Simulation summary

Al<sub>6</sub>PAs<sub>2</sub>Sb<sub>3</sub> (P3m1, no. 156), +0.75% equibiaxial strain in (0001)
functional: r2SCAN
atomic volume: 26.0 A^3/atom

ordered SbTeSe<sub>0.5</sub>S<sub>0.5</sub> (P-1, no. 2)
functional: PET-OMAD-S+D3(BJ) (machine-learned potential)
atomic volume: 25.9 A^3/atom

rock-salt ZrN (Fm-3m), +0.8% biaxial strain in the (110) plane
functional: r2SCAN
atomic volume: 12.2 A^3/atom
experiment: unstrained ZrN (Fm-3m): volume 11.99 Å³/atom (diffraction)

MgWCl<sub>6</sub> (R-3, no. 148)
functional: MACE-MPA-0 (machine-learned potential)
modulus of rigidity (Hill average): 17.71 GPa
E<sub>Hill</sub>: 40.94 GPa
C<sub>11</sub>: 36.52 GPa
C<sub>12</sub>: 2.73 GPa
C<sub>13</sub>: 13.37 GPa
C<sub>33</sub>: 55.91 GPa

ScIrNiIn (F-43m)
functional: TPSS
atomic volume: 16.0 A^3/atom

ordered In<sub>0.4</sub>Ga<sub>0.4</sub>Al<sub>0.2</sub>Sb (I-4m2, no. 119)
functional: r2SCAN
atomic volume: 31.5 A^3/atom

HfTa<sub>2</sub> (P-6m2, no. 187), same cell size and shape as HfZr<sub>2</sub>
functional: SCAN
DOS within ~0.2 eV of E<sub>F</sub>: 1.193 states/eV per atom
average v<sub>F</sub>: 3.378 10⁵ m/s

ScNb<sub>2</sub>B<sub>6</sub> (P6/mmm, no. 191)
functional: HSE06
compression modulus: 276 GPa